{"formula": "cubic TiNbRu2", "sg": "#225", "case": "neutral missing Nb atom, calculated in a cell of 32 atoms", "xc": "PW91", "density of electronic states g(E) within roughly 0.4 eV on either side of the Fermi level [states/eV per atom]": 0.569}
{"formula": "rhombohedral Sn4S5Se3", "sg": "#160", "xc": "PBE", "G_VRH [GPa]": 22.03, "VRH Young's modulus [GPa]": 54.44, "c11 [GPa]": 69.02, "c12 [GPa]": 20.48}
{"formula": "GaAlAs2", "sg": "Cm", "case": "neutral H interstitial, 32-atom cell, from the pure elements", "xc": "PBE", "remark": "doubtful: it includes the strain energy of another functional's geometry", "energy of formation [eV]": 1.72}
{"formula": "rhombohedral ScGaAlInO6", "sg": "#146", "xc": "PBE", "volume [Å^3/atom]": 11.9}
{"formula": "monoclinic ZrHf3O8", "sg": "#10", "case": "Cl incorporated on the O sublattice (site 3 of 4), 1 out of 16", "xc": "r2SCAN+rVV10", "remark": "doubtful", "total spin moment per cell [μB]": 0.500, "highest spin magnetic moment among all atomic sites [μB]": 0.088}
{"formula": "rhombohedral K4PtNi", "sg": "#166", "xc": "PET-OMat-S (machine-learned potential)", "remark": "without LO-TO splitting", "maximum zone-center phonon frequency (no LO-TO splitting) [1/cm]": 112}
{"formula": "GaAl2N3", "case": "slab cut parallel to the (010) plane, t_film ≈ 14 Å, surface ∥ parent {110}_cubic", "xc": "HSE06@PBE", "conduction band minimum below the vacuum level [eV]": 2.94}
{"formula": "trigonal TiSiC2", "sg": "#156", "case": "neutral missing Ti atom (site 3 of 3), calculated in a cell of 36 atoms", "xc": "PBE", "remark": "doubtful: the moment doesn't fit the electron count, so bands are partly filled on this k-mesh", "calculated HOMO-LUMO energy gap ΔEHL [eV]": 0.000}
{"formula": "monoclinic Bi2Sb2SeTe5", "sg": "#8", "case": "neutral Se-on-Bi antisite (site 2 of 2), relative to the pure elements, supercell of 30 atoms", "xc": "PBE+D3(BJ)", "energy of formation [eV]": 1.35}
{"formula": "orthorhombic ZrTe5 (zirconium pentatelluride)", "sg": "#63", "case": "freestanding sheet, number of layers: 2", "xc": "PBE+D3(BJ)", "remark": "doubtful: the k-points may have missed a band edge, or a crossing of bands", "E_vac − E_VBM [eV]": 4.43}
{"formula": "antifluorite rubidium sulfide", "measured": "a = 7.65 Å", "xc": "PBE", "unit-cell edge length a [angstrom]": 7.820}
{"formula": "HfZrTi2N4", "sg": "R-3m", "xc": "PET-MAD-S 1.6 (machine-learned potential)", "G_VRH [GPa]": 143.7, "VRH Young's modulus [GPa]": 356.6, "c11 [GPa]": 403.2, "c12 [GPa]": 118.9, "c13 [GPa]": 158.9, "c33 [GPa]": 384.8}